First-principles data

crystal; space group; theory; bulk elastic modulus [GPa]; measured
Ba3Nb2O7; I4/mmm; r2SCAN+rVV10; 148; -
cubic Co10SnB3; Fm-3m, #225; r2SCAN; 224; -
monoclinic Ti5S2; C2/c, #15; r2SCAN; 144; -
rhombohedral TaSe; R-3m, #166; r2SCAN+D4; 53; -
monoclinic BaRu2O8; C2/m, #12; r2SCAN; 31; -
SrIr2Ga3; Cmcm; r2SCAN; 112; -
Hf3AlC; Cmcm; PBEsol; 149; -
cubic Ag3TaS4; P-43m, #215; r2SCAN+rVV10; 26; -
NiSi3P4; I-42m; r2SCAN; 116; -
Cu2MgSiTe3S; Cm; r2SCAN+rVV10; 60; -
breathing pyrochlore LiInCr4S8; -; r2SCAN+U; 77; -
monoclinic InNb3O9; P21, #4; r2SCAN+rVV10; 120; -
hexagonal Ca3La3(BO3)5; P63mc, #186; r2SCAN; 121; -
chalcopyrite GaAlAs2; I-42d, #122; r2SCAN; 74; -
orthorhombic Ti3GeO8; Cmmm, #65; r2SCAN; 239; -
rhombohedral Th3AsN3; R-3, #148; r2SCAN+rVV10; 108; -
rhombohedral Fe4CoGe2; R-3m, #166; r2SCAN; 141; -
Sc4AgAlSi4; P4/m; r2SCAN; 105; -
Na3WN3; Cc; r2SCAN+rVV10; 59; -
tetragonal PrMgSi2; I41/amd, #141; r2SCAN; 77; -
B2 TiCo; Pm-3m; r2SCAN+rVV10; 165; bulk modulus 154 GPa
monoclinic CaAu3Ga3; P21/m, #11; r2SCAN; 86; -
CsAlO2; Fd-3m; r2SCAN; 102; -
cubic MgRh7; Fm-3m, #225; r2SCAN; 242; -